Within r²SCAN+rVV10, InNi2 (Fd-3m, No. 227) is found to have a cell volume per atom of 13.4 Å³/atom. In the lab, InNi2 (P63/mmc) shows a volume of 12.97 Å³/atom (diffraction).

Within GFN1-xTB (tight binding), ordered In0.6Al0.4P0.8Sb0.2 (R3m, No. 160) (+1.5% equibiaxial strain in (0001)) is found to have a cell volume per atom of 25.0 Å³/atom.

HfIr2TiY (I-4m2, No. 119) was studied in MS-B86bl, where its cell volume per atom equals 20.3 Å³/atom.

Ga5Sb3Se3 (Pmm2, No. 25) was studied in PET-MAD-S 1.6 (machine-learned potential), where its cell volume per atom equals 28.2 Å³/atom.